DFT results

compound	symmetry	system	expt.	method	volume [Å³ per atom]
HfCrIr6	P4/mmm, #123	-	-	DFT (LDA)	14.0
V2N	P4_2/mnm, #136	-	-	DFT-PBEsol	10.4
pyrochlore Bi2Sn2O7	Fd-3m	-1% uniaxial strain along [110]	-	DFT-PBEsol	13.6
Ag2HfWO6	Fm-3m, #225	-	-	DFT-r2SCAN	12.6
Ta5Cr2	R-3m, #166	(0001)-plane biaxial strain: -1.5%	-	PET-OMAD-S (machine-learned potential)	15.6
CrRu	Pm-3m, #221	-	-	DFT-PBEsol	12.7
Hf6Co4Cu5Au	Amm2, #38	P = 8 GPa	-	DFT-HSE06	15.0
CS2	P4_2/mnm, #136	-	-	r2SCAN+rVV10+SOC	26.4
Ca2Sc2O5	P4/mmm	-	-	SevenNet-0 (machine-learned potential)	13.9
Ta3MoN2	P3m1, #156	-	-	DFT-PBEsol	12.9
Hf4MnCu	P4/mmm, #123	-	-	PET-OMat-S (machine-learned potential)	18.3
C2H7N3O2	P-1, #2	P = 1 GPa	C2H7N3O2 (P-1) at ambient pressure: volume = 7.98 Å³/atom (293 K, diffraction)	r2SCAN+D3(BJ)	7.3